First-principles data

We ran PBE+D3(BJ) on CdSn₅O₆ (space group Pmm2, no. 25) (-3% biaxial strain parallel to (001)) and found that its lattice constant a is 3.732 angstrom, its cell length b is 11.09 angstrom, its c lattice constant is 4.736 angstrom, its ρ_calc is 6.794 g/cm3, its mean nearest-neighbour (NN) spacing is 2.164 angstrom and its d_min(O–first shell) is 2.125 angstrom.

We ran MACE-MPA-0 (machine-learned potential) on Fe₂PtNi₉ (space group P4/mmm, no. 123) (+2% biaxial strain parallel to (001)) and found that its cell volume per atom is 11.7 Å³ per atom.

We ran MACE-MPA-0 (machine-learned potential) on MoGeSi (space group I4mm, no. 107) (+1.2% biaxial strain parallel to (110)) and found that its elastic strain energy is 5.750 meV/atom and its mean in-plane stress σ∥ (positive = tensile) is 5.129 GPa.

When magnesium tungstate (space group I4₁/amd, no. 141) is calculated with DFT (PBE), the enthalpy of formation is -2.34 eV per atom. Experimentally, MgWO4 (P2/c) has a formation enthalpy of -1517 kJ/mol (298 K, Kubaschewski's thermochemical tables).